Calculated properties

In experiments on CsB3O5 (P212121), the optical gap is 7.42 eV (absorption edge). We ran QSGW on CsB3O5 [P212121] (on the r2SCAN structure) and found that its theoretical band gap is 10.5 eV. In experiments on PbBr2 (Pnma), the optical gap is 3.93 eV (8 K, two-photon excitation spectroscopy). When cotunnite-type PbBr2 [Pnma] (on the r2SCAN+rVV10 structure) is calculated with B3LYP, the theoretical band gap is 4.4 eV. In experiments on ZrSiO4 (I41/amd), the band gap is 6.5 eV (body-centred tetragonal, approximate experimental value). We ran PBE0 on zircon-type ZrSiO₄ and found that its theoretical band gap is 7.3 eV. As measured, PdSe2 (Pbca) has a band gap of 0.4 eV (powder, resistivity). We ran HSE06 on orthorhombic palladium diselenide and found that its theoretical band gap is 1.6 eV. When AsSeI [P2₁/c] is calculated with SCAN, the theoretical band gap is 1.6 eV. Experiment gives AlAs (F-43m) a band gap of 2.13 eV (indirect). We ran PBE0 on aluminium arsenide (AlAs) and found that its theoretical band gap is 2.8 eV. In experiments on Bi12SiO20 (I23), the band gap is 3.25 eV (sillenite, single crystal). When sillenite-type bismuth silicon oxide (r2SCAN-optimized structure) is calculated with CAM-B3LYP, the theoretical band gap is 6.5 eV. Experimentally, Zn3P2S8 (P-4n2) has a band gap of 3.12 eV (optical). When Zn₃P₂S₈ [P4̄n2] is calculated with HSE06, the theoretical band gap is 3.6 eV. Experimentally, CsBi4Te6 (C2/m) has a band gap of 0.08 eV (approximate). When caesium bismuth telluride (CsBi₄Te₆) [C2/m] is calculated with vdW-DF-cx, the theoretical band gap is 0.3 eV. We ran BLYP on Mg₇Si₄O₁₄(OH)₂ [C2] and found that its theoretical band gap is 4.4 eV. When rock-salt vanadium(II) oxide is calculated with r2SCAN0, the theoretical band gap is 4.7 eV. We ran HSE06 on dipotassium trimolybdate (K₂Mo₃O₁₀) [C2/c] and found that its theoretical band gap is 5.0 eV. Experiment gives ZnGeP2 (I-42d) a band gap of 2.1 eV (single crystal, 300 K). We ran DD-RSH-CAM with spin-orbit coupling on chalcopyrite ZnGeP2 [I-42d] (on the r2SCAN structure) and found that its theoretical band gap is 1.9 eV. In the lab, Na2Ti6O13 (C2/m) shows a band gap of 3.5 eV (powder). We ran DD-RSH-CAM on disodium hexatitanate (Na₂Ti₆O₁₃) [C2/m] (r2SCAN-optimized structure) and found that its theoretical band gap is 6.0 eV. As measured, SrHfO3 (Pnma) has a band gap of 6.1 eV (film, spectroscopic ellipsometry). When SrHfO3 [Pnma] (on the r2SCAN structure) is calculated with r2SCAN0, the theoretical band gap is 7.0 eV. When Li4GeS4 (Pnma) is measured, the band gap is 4.13 eV (orthorhombic). When thio-LISICON Li₄GeS₄ is calculated with optB88-vdW, the theoretical band gap is 2.4 eV.